PET-OMat-S (machine-learned potential) gives TiCoNi2Ge2 in P4mm a volume of 13.4 Å³ per atom.
r²SCAN gives Cu2MnGeS4 in I-42m (-1% biaxial strain in the (001) plane) a volume of 18.8 Å³ per atom.
PET-OMat-S (machine-learned potential) gives InGeP in No. 156 (-1.5% biaxial strain parallel to (0001)) a volume of 25.1 Å³ per atom.
mBEEF gives ScHf3C2Te2 in P3m1 a volume of 17.2 Å³ per atom.
PBEsol predicts that CuAu-ordered copper indium sulfide (uniaxial strain ∥ [110]: +0.5%) has a volume of 20.8 Å³ per atom. Experimentally, unstrained CuInS2 (I-42d) has a volume of 21.04 Å³/atom (diffraction).
r²SCAN predicts that PdW₄ in No. 69 has a volume of 15.7 Å³ per atom.
r²SCAN predicts that AlCr₂ in No. 140 has a volume of 13.2 Å³ per atom.
r²SCAN predicts that Al₄NiYGe₂ in No. 166 has a volume of 18.4 Å³ per atom.
r²SCAN gives Zn₃Sn₂Se₂Te₃ in No. 44 a volume of 24.9 Å³ per atom.
PET-OMat-S (machine-learned potential) gives Zr6CrSb2 in P-62m a volume of 21.6 Å³ per atom.
GFN1-xTB (tight binding) gives Ag₂ClI in No. 156 a volume of 31.9 Å³ per atom.
PET-MAD-S 1.6 (machine-learned potential) gives MoSr₃O₆ in No. 12 (uniaxial strain ∥ [010]: -1.5%) a volume of 14.7 Å³ per atom.